| formula | space group | system | method | remark | result | measured |
|---|---|---|---|---|---|---|
| tetragonal Fe4PSb | P4mm | - | GGA-PBE | - | volume 13.5 Å³ per atom | - |
| cubic RbPbI3 | Pm-3m | - | r²SCAN | - | Poisson's ratio from the Hill-averaged bulk and shear moduli 0.308; vL (polycrystal) 2.450 km s⁻¹; aggregate shear-wave velocity VS 1.291 km s⁻¹; Debye characteristic temperature from elastic data 116.0 K | - |
| CaCo2O4 | Fd-3m | - | LDA | doubtful: it includes the strain energy of another functional's geometry | energy per atom referenced to the Pnma structure 105.9 meV/atom | - |
| HfSeTe | - | 2D form, +3% biaxial strain in its plane | HSE06 | - | calculated smallest direct gap 1.403 eV | - |
| SnF2 | P41212 | +1% biaxial strain in the (110) plane | GGA-PBE | without LO-TO splitting | highest-frequency Γ mode without LO–TO splitting 417 cm-1 | - |
| tetragonal CoMnSn4 | I422 | - | GGA-PBE | not the ground state | DOS within ~0.2 eV of EF 0.715 states/eV per atom; spin polarization ratio near the Fermi energy -28.39 %; highest spin magnetic moment among all atomic sites 2.682 μB | - |
| orthorhombic Ni3PdSi8 | Cmmm | - | GGA-PBE | doubtful: it includes the strain energy of another functional's geometry | ΔEf -0.26 eV/atom | - |
| hexagonal lanthanum oxide | - | +6.75% shear strain between [1-100] and [11-20] | PET-OMAD-S (machine-learned potential) | - | strain energy per atom 17.66 meV/atom; τ 3.436 GPa | - |
| hexagonal K6Te4Zn | P63mc | - | GGA-PBE | without LO-TO splitting | highest-frequency Γ mode without LO–TO splitting 149 cm-1 | - |
| cubic Laves phase Ir2Y | - | - | MACE-MPA-0 (machine-learned potential) | - | ΔEf -0.80 eV/atom | formation enthalpy = -178.2 kJ/mol (powder, direct synthesis calorimetry at 1473 K) |
| tetragonal CoFeSi4 | P4/mmm | - | WC | - | DOS within ~0.4 eV of EF 0.602 states/eV per atom | - |
| rhombohedral cadmium zirconate | R3c | +1% biaxial strain in the (10-10) plane, other dimensions held | HSE06@PBE | - | calculated smallest direct gap 4.052 eV | - |
| monoclinic AgAsO2 | C2 | +1.5% uniaxial strain along [001] | PET-OMat-S (machine-learned potential) | - | strain energy per atom 0.514 meV/atom; σ_uniaxial (tensile > 0) 0.637 GPa | - |
| tetragonal BaMnO2S | P4/mmm | - | LDA | - | crystallographic density Dx 6.051 g/cm^3; nearest-neighbor distance averaged over all atoms 2.203 Å; lattice constant a 3.992 Å; c lattice constant 4.415 Å; average distance from the Ba site to its 12 nearest neighbors 2.925 Å | - |
| hexagonal Ge6Mn6Sc | P6/mmm | +3% uniaxial strain along [1-100], other dimensions held | PET-OMat-S (machine-learned potential) | - | strain energy per atom 9.658 meV/atom; σ_uniaxial (tensile > 0) 6.998 GPa | - |
| MgTiS3 | P4mm | - | PBE0 | - | calculated smallest direct gap 3.310 eV | - |